DFT results

| formula | symmetry | system | functional | remark | result | measured |
|---|---|---|---|---|---|---|
| SnSb | I-4m2 | (100) surface, 11.9 Å film | PBEsol | - | average nearest-neighbor distance 2.934 Å; film thickness (nucleus to nucleus) 9.500 Å; minimum distance between any two atoms 2.915 Å | - |
| HfZr2Se6 | P-31m | - | PBE0@PBE | - | computed band gap 1.56 eV | - |
| GaInS3 | #155 | - | PBE+D4 | doubtful: it includes the strain energy of another functional's geometry | E_f -0.68 eV/atom | - |
| ordered ZnS0.5Te0.5 | #160 | (11-20)-oriented surface, 4.0 Å film | HSE06@PBE | - | E_vac − E_CBM 2.76 eV | - |
| ordered Sn0.5Si0.5O2 | #65 | (010)-oriented surface, 12.9 Å film | PBEsol | - | computed band gap 1.50 eV | - |
| ordered TiSi0.5Ge1.5 | #5 | - | PET-OMat-S (machine-learned potential) | - | E_f -0.44 eV/atom | - |
| 1T-SnSe2 | P-3m1 | sheet, 2 layers | vdW-DF-cx | - | energy of cleavage 0.32 J/m^2 | - |
| ordered Ge0.5Si0.5O2 | #14 | (001)-oriented surface, 7.1 Å film | r2SCAN | doubtful: it includes the strain energy of another functional's geometry | surface formation energy 1.72 J/m^2 | - |
| Ta2MoCN2 | Amm2 | (010) surface, 18.2 Å film | SevenNet-l3i5 (machine-learned potential) | - | surface formation energy 2.58 J/m^2 | - |
| As2Fe6P | #174 | - | revPBE | - | net magnetic moment μ 1.03 Bohr magnetons per atom | - |
| wurtzite zinc(II) oxide | #186 | (10-10)-oriented surface, 8.4 Å film | HSE06@PBE | - | ionisation energy 7.34 eV | ionisation energy 8 eV ((10-10) face) |
| 4H-BaMn2O6Sr | - | neutral vacant Ba site (Va_{Ba}), 40-atom cell | PBEsol | not the ground state | M_tot per cell 22 μB; largest atomic spin magnetic moment 2.293 μB | - |
| ordered CdSe0.4Te0.6 | #8 | (010)-oriented surface, 4.6 Å film | PBE | - | surface formation energy 0.17 J/m^2 | - |
| Bi2GeTe4 | #166 | ultrathin sheet, 1 layer | rev-vdW-DF2 | - | E_vac − E_CBM 4.38 eV | - |
| HfO8Si3 | #5 | neutral interstitial Si (Si_{i}), 24-atom cell, from the pure elements | PBE | doubtful: it includes the strain energy of another functional's geometry | formation energy 3.05 eV | - |
| PS3Y4 | #221 | - | SevenNet-0 (machine-learned potential) | - | bulk modulus K 91 GPa | - |
| NiPdSi | #189 | (10-10)-oriented surface, 21.3 Å film | r2SCAN | - | density of states within about 0.2 eV of the Fermi energy 0.269 states/eV per atom | - |
| SSe2 | #5 | - | PBE+D3(BJ) | doubtful | hole conductivity effective mass (directional harmonic mean) 0.316 m_e | - |
| ordered Cd0.5Hg0.5Te | #156 | (11-20)-oriented surface, 9.4 Å film | PBE | - | E_vac − E_CBM 4.12 eV | - |
| BiNaSe2 | #160 | (11-20)-oriented surface, 4.9 Å film | PBE | - | computed band gap 1.45 eV | - |
| bismuth telluride iodide | #156 | ultrathin sheet, 3 layers | LDA | - | energy of cleavage 0.23 J/m^2 | - |
| Cd2MgTe5Zn2 | #160 | - | PET-OMat-S+D3(BJ) (machine-learned potential) | - | elastic modulus C44 12.32 GPa; νH 0.347; polycrystalline longitudinal elastic wave velocity vl 3.393 km s⁻¹; transverse wave speed cT in a polycrystalline solid 1.643 km s⁻¹; Debye temperature ΘD from the average sound velocity 173.7 K | - |
| Al5As3PSb | #160 | (11-20)-oriented surface, 8.1 Å film | r2SCAN | - | ionisation energy 5.40 eV | - |
| W2MoS3Se3 | Cm | - | PBE+D3(BJ) | - | E_f -0.77 eV/atom | - |